Computed values

GGA-PBEsol gives D03 Fe3Ga (Fm-3m) a density of states within about 0.4 eV of the Fermi level of 0.995 states/eV per atom, a spin polarisation near the Fermi level of -24.39 % and a largest spin moment on one atom of 2.411 μB. When Fe3Ga (Fm-3m) is measured, the ordered moment is 1.7 μB (for Fe).

HSE12s predicts that Mg2Hg2TeSe3 (Pm) has a calculated band gap of 1.36 eV.

PET-OMat-S (machine-learned potential) gives monoclinic ordered MgS0.25Te0.75 (Cm) a volume of 31.4 Å³ per atom.

MACE-MPA-0 (machine-learned potential) predicts that tetragonal Co2Ag5Al (P4mm) has a volume of 15.6 Å³ per atom.

GGA-PBEsol predicts that a (11-20) slab of rhombohedral ordered Sn0.2Ge0.8Se0.8Te0.2 (R3m) (4.0-Å-thick slab) has an ionization potential of 4.94 eV.

r²SCAN predicts that the (110) surface of Ti5Ru4Ga (P4/mmm) (6.5 Å film) has a surface energy of 2.43 J/m².

r²SCAN gives substitutional iridium on the hafnium site (Ir_Hf) in c-Hf3N4 (1-in-12 replacement) a net spin moment of the cell of 1 μB and a largest spin moment on one atom of 0.411 μB.

GGA-PBEsol predicts that a neutral aluminum monovacancy (V_Al) (site 2 of 3) in monoclinic ordered In0.4Al0.6P (Cm) (30-site supercell) (remark: doubtful: the moment doesn't fit the electron count, so bands are partly filled on this k-mesh) has a net spin moment of the cell of 1.375 μB and a largest spin moment on one atom of 0.184 μB.

PBE0 predicts that a neutral Mg vacancy (site 1 of 2) in Mg2CdZnO4 (P4/mmm) (32-atom cell) (remark: doubtful: the moment doesn't fit the electron count, so bands are partly filled on this k-mesh) has a calculated widest gap near the Fermi level of 2.176 eV, a calculated gap between filled and empty levels of 0.000 eV, a net spin moment of the cell of 1.5 μB and a largest spin moment on one atom of 0.264 μB.

HSE predicts that a neutral cadmium monovacancy (V_Cd) (site 5 of 6) in rhombohedral Cd6HgTe7 (R3m) (42-site supercell) has a calculated widest gap near the Fermi level of 0.788 eV and a calculated gap between filled and empty levels of 0.000 eV.

r²SCAN gives Ba4AsP (P4/mmm) a lattice constant a of 5.496 Å, a lattice constant c of 7.750 Å, a density of 4.649 g/cm³, a mean distance to the nearest neighbour of 3.344 Å and a shortest distance between two atoms of 3.335 Å.

HSE predicts that a (100) slab of triclinic BaSiTe3 (P-1) (11.3-Å-thick slab) has a calculated band gap of 1.90 eV.

SOGGA predicts that Se substituting for P in In2Ga2PAs3 (Pm) (1 in 4) has a calculated gap between filled and empty levels of 0.000 eV.

LDA predicts that Fe substituting for In (next to 2 P and 2 Sb) in In4P3Sb (Pmm2) (1 in 16) (remark: doubtful: it includes the strain energy of another functional's geometry) has a substitution energy of 1.71 eV.

GGA-PBEsol gives a (110) slab of orthorhombic PbCl2 (5.4-Å-thick slab) a surface energy of 0.19 J/m².

AM05 predicts that substitutional tellurium on the phosphorus site (Te_P) in tetragonal Nb4CoP (P4/mcc) (1-in-4 replacement) has a density of states within about 0.4 eV of the Fermi level of 0.864 states/eV per atom.

LDA gives 1T-PdSe2 (P-3m1) a density of states within about 0.4 eV of the Fermi level of 0.408 states/eV per atom.

HSE predicts that a (11-20) slab of hexagonal TiCuAl (P-6m2) (6.3-Å-thick slab) has a work function of 4.42 eV.

WC predicts that tetragonal ordered Cd0.5Hg0.5BeTe2 (I-4) has a volume of 27.6 Å³ per atom.

r²SCAN gives a (100) slab of monoclinic Mg2Pd3Zn4 (C2/m) (8.3-Å-thick slab) a density of states within about 0.2 eV of the Fermi level of 0.318 states/eV per atom.

GGA-PBEsol gives BaMg2SbBi (P3m1) a calculated widest gap near the Fermi level of 0.742 eV and a calculated gap between filled and empty levels of 0.742 eV.

HISS gives a (100) film of FeCo2Pt (thickness ≈ 7 Å, Ru substituted for the outermost Fe) a density of states within about 0.2 eV of the Fermi level of 0.286 states/eV per atom, a spin polarisation near the Fermi level of -34.28 % and a largest spin moment on one atom of 3.487 μB.

HSE gives a neutral Cr vacancy in NaCaCrH6 (F-43m) (36-atom cell, from the pure elements) (remark: doubtful: it includes the strain energy of another functional's geometry) a defect formation energy of 3.54 eV.

r2SCAN+rVV10 gives a (11-20) slab of trigonal SrPb2Te3 (P-3m1) (4.6-Å-thick slab) an ionization potential of 5.06 eV.